In the lab, CsPbI2Br (P21/m) shows a volume of 48.16 Å³/atom (295 K, diffraction). r²SCAN+D3 gives orthorhombic CsPbI2Br in Pnma a volume of 44.9 Å3/atom.
In the lab, HfPdSn (F-43m) shows a volume of 20.83 Å³/atom (diffraction). HSE06+D3 gives half-Heusler HfPdSn a volume of 20.2 Å3/atom.
As measured, Sr2Si5N8 (Pmn21) has an optical gap of 4.4 eV (approximate, reflection spectrum). G₀W₀@PBE predicts that Sr2Si5N8 in Pmn21 (on the r2SCAN structure) has a computed electronic band gap of 4.87 eV.
In the lab, GaV4Se8 (F-43m) shows a volume of 20.02 Å³/atom (diffraction). r2SCAN predicts that cubic GaV4Se8 has a volume of 20.4 Å3/atom.
PBE predicts that double perovskite barium zinc tungstate has an electronic dielectric constant of 4.91.
Experiment gives InI (Cmcm) a static permittivity of 26 (orthorhombic, 298 K). PBE+D3 gives orthorhombic indium(I) iodide in Cmcm an ε(0) of 36.0.
Measurements on MgTa2O6 (P42/mnm) find a refractive index of 2.18 (along c, direct focusing in a polarizing microscope). r²SCANh gives trirutile-type magnesium tantalate (remark: of the electrons alone, at long wavelengths) a refr. index of 2.11 and a birefringence δ of 0.0943.
Measurements on Sr2TiO4 (I4/mmm) find a = 3.88, c = 12.6 Å (K2NiF4 type, X-ray diffraction). PBE0 gives Ruddlesden-Popper Sr2TiO4 in I4/mmm a lattice parameter a of 3.881 Å and a lattice constant c of 12.544 Å.
MS2 predicts that ErPdBi in F-43m has a K0 of 94 GPa.
Measurements on BeAl2O4 (Pnma) find a volume of 8.14 Å³/atom (diffraction). optB88-vdW predicts that orthorhombic beryllium aluminate in Pnma has a volume of 8.3 Å3/atom.
B3LYP gives LiSrAlF6 in P-31c an elastic constant C33 of 102 GPa, an elastic constant C44 of 42.5 GPa and an elastic constant C66 of 32.0 GPa.
When BaY2ZnO5 (Pnma) is measured, the volume is 13.81 Å³/atom (diffraction). r²SCAN+D3 predicts that orthorhombic BaY2ZnO5 in Pnma has a volume of 13.7 Å3/atom.
Measurements on SbTeI (C2/m) find a formation enthalpy of -55.9 kJ/mol, or -0.193 eV per atom (at 298 K, by electromotive force measurements). PBE+D3 predicts that SbTeI in C2/m has a formation energy per atom of -0.22 eV/atom.
When PbVO2(SeO3)F (Pbca) is measured, the volume is 14.46 Å³/atom (293 K, diffraction). r²SCAN+D4 predicts that PbVO2(SeO3)F in Pbca has a volume of 14.4 Å3/atom.
In experiments on BiI3 (R-3), the volume is 42.23 Å³/atom (diffraction). LAK gives rhombohedral bismuth triiodide a volume of 46.7 Å3/atom.
Experimentally, Cu3SbSe3 (Pnma) has a band gap of 0.95 eV (powder, 295 K, optical absorption edge). BLYP gives orthorhombic Cu3SbSe3 in Pnma a computed electronic band gap of 0.66 eV.
Experimentally, TiRh3 (Pm-3m) has a volume of 13.96 Å³/atom (diffraction). revPBE predicts that TiRh3 in Pm-3m has a volume of 14.4 Å3/atom.
HSE06 predicts that C15 LaPt2 in Fd-3m has a magnetization M of 0.00 μB per atom.
As measured, Re2C (P63/mmc) has a bulk modulus of 375 GPa (single crystal, single-crystal XRD under compression). optB88-vdW gives hexagonal Re2C in P6_3/mmc a K0 of 396 GPa.
PBE+D3 predicts that orthorhombic EuCdGeS4 in Ama2 has a volume of 23.1 Å3/atom.
In the lab, ZnBr2 (I41/acd) shows a = 11.434, c = 21.8 Å. BEEF-vdW predicts that ZnBr2 in I41/acd has a lattice parameter a of 12.159 Å and a lattice constant c of 21.948 Å.
r²SCAN+rVV10 gives NaV2O5 in Pmmn an energy of cohesion of 5.76 eV/atom.
In experiments on AlTi4N3 (P63/mmc), the volume is 11.33 Å³/atom (diffraction). optB88-vdW gives AlTi4N3 in P63/mmc a volume of 11.3 Å3/atom.
PBE gives antifluorite K2Se in Fm-3m a computed electronic band gap of 2.09 eV.